## Mg3ZnO4 (space group Pm-3m), +1% biaxial strain in the (001) plane
GGA-PBE results
remark: without LO-TO splitting
ω_max(Γ): 515 cm^-1

## ordered Cd0.75Zn0.25Se (space group Pm)
PET-OMAD-S (machine-learned potential) results
average volume per atom: 26.6 Å^3/atom

## BaS (space group P63/mmc), started as wurtzite
r²SCAN results
total energy with respect to the NaCl-type structure: 136.6 meV per atom

## ordered Sn0.5Si0.5O2 (space group C2/m)
GGA-PBEsol results
average volume per atom: 10.0 Å^3/atom

## MgZn3O4 (space group Pm), at 2 GPa
GGA-PBE results
CBM effective mass: 0.21 m_0

## Sn2GeSeTe2 (space group P-3m1), -0.5% biaxial strain in the (10-10) plane
LDA results
E_strained − E_unstrained: 0.423 meV per atom
average of the two in-plane principal stresses (tension taken as positive): -0.496 GPa

## AlGaSe3 (space group R-3)
LDA results
remark: without LO-TO splitting
ω_max(Γ): 322 cm^-1

## SrCaScTcO6 (space group F-43m)
vdW-DF2 results
remark: doubtful: it includes the strain energy of another functional's geometry
enthalpy of formation: -2.92 eV per atom

## GeTi2SnO6 (space group P4/mmm)
HSE results
calculated band gap: 2.38 eV

## CdAgMg2 (space group Fm-3m)
SevenNet-0 (machine-learned potential) results
average volume per atom: 19.9 Å^3/atom

## In5GaPAs5 (space group P3m1), +1.5% biaxial strain in the (0001) plane
PET-OMat-S+D3(BJ) (machine-learned potential) results
average volume per atom: 27.7 Å^3/atom

## PbSnBa2O6 (space group P4/mmm)
GGA-PBE results
remark: doubtful
electronic density of states near the Fermi level (within about 0.2 eV): 0.086 states/eV per atom

## Hg2Cd4SSe5 (space group P3m1), -0.5% uniaxial strain along [0001]
PET-OMat-S (machine-learned potential) results
average volume per atom: 29.5 Å^3/atom

## alpha-cristobalite germanium oxide (space group P41212)
GGA-PBEsol results
remark: doubtful
average volume per atom: 14.9 Å^3/atom
experiment: GeO2 (P42/mnm): volume = 9.26 Å³/atom (diffraction)

## VCrO3 (space group R3c)
r²SCAN results
largest atomic spin magnetic moment: 2.810 μ_B

## GaScO3 (space group P63/mmc)
HSE results
calculated Eg (direct): 4.832 eV

## Ge2Sb2S5 (space group Cm), +2% biaxial strain in the (001) plane
r²SCAN results
maximum first-shell S–neighbour separation r_max: 3.224 Å
perpendicular strain ε⊥ along the (001) normal: -1.100 %

## RuGe2 (space group Cmce), +2% biaxial strain in the (001) plane
r²SCAN results
electronic density of states near the Fermi level (within about 0.4 eV): 0.542 states/eV per atom
E_strained − E_unstrained: 5.651 meV per atom
average of the two in-plane principal stresses (tension taken as positive): 2.843 GPa

## Co2NiRu (space group R3m)
MACE-MPA-0 (machine-learned potential) results
remark: without LO-TO splitting
ω_max(Γ): 231 cm^-1

## ordered PbS0.5Se0.5 (space group R-3m)
GGA-PBE results
remark: without LO-TO splitting
ω_max(Γ): 182 cm^-1

## Zn5MgP (space group P4/mmm)
GGA-PBEsol results
average volume per atom: 15.9 Å^3/atom

## Co5Pd3Pb2Ge2 (space group Pmm2), at 4.5 GPa
r2SCAN+rVV10 results
electronic density of states near the Fermi level (within about 0.4 eV): 0.604 states/eV per atom
spin polarization around the Fermi energy: -40.09 %
largest atomic spin magnetic moment: 1.670 μ_B

## IrPtGe2 (space group Pmc21), -1.2% biaxial strain in the (010) plane
r²SCAN results
electronic density of states near the Fermi level (within about 0.2 eV): 0.147 states/eV per atom

## Nb8C3N5 (space group Pmmm), +1.5% biaxial strain in the (001) plane
GGA-PBE results
remark: doubtful
E_strained − E_unstrained: 6.654 meV per atom